cubic Co₃O₄ (Fd-3m, no. 227) by PBEsol → bulk modulus 232 GPa [measured: bulk modulus = 190 GPa]
orthorhombic LaGaO3 (Pnma) by r2SCAN → cohesive energy 6.02 eV per atom
Bi2Ge3O9 (P63/m) by LAK → formation energy -1.69 eV/atom
skutterudite Ru₄LaP₁₂ by PBEsol → formation energy -0.78 eV/atom
FeB-type PtY (Pnma, no. 62) by PET-MAD (a learned potential that was trained on r²SCAN), at its own relaxed structure and not DFT's → formation energy -1.36 eV/atom [measured: formation enthalpy = -208 kJ/mol (powder, direct synthesis calorimetry at 1473 K)]
scheelite-type MoSrO₄ (I4₁/a, no. 88) by r2SCAN (remark: the highest polar mode's) → TO phonon at Γ 811 cm⁻¹
spinel Rh₂CuS₄ by LDA → longitudinal speed of sound 5.66 km/s, transverse speed of sound 2.55 km/s, Debye temperature 338 K
tetragonal Cs₅P₅Se₁₂ (P-4, no. 81) by r²SCAN-L → formation energy -0.70 eV/atom
rhombohedral B4C (R-3m) by revPBE+D3 (remark: of the electrons alone, at long wavelengths) → refractive index 2.89, birefringence 0.291 [measured: refractive index = 3.19 (at 18500 nm)]
tetragonal scheelite BiVO4 (I41/a) by HSE06 → volume 12.7 Å³/atom [measured: BiVO4 (Pbcn): volume = 13.46 Å³/atom (diffraction)]
orthorhombic InGdBa₂Se₅ (Cmc2₁, no. 36) by HSEsol → volume 29.3 Å³/atom [measured: volume = 29.57 Å³/atom (153 K, diffraction)]
orthorhombic Cu₂Cs₃I₅ (Pnma, no. 62), r2SCAN+rVV10 optimized structure by an optimally tuned hybrid with spin-orbit coupling → calculated band gap 5.29 eV [measured: optical gap = 4.1 eV (300 K, lowest peak of the photoluminescence excitation spectrum)]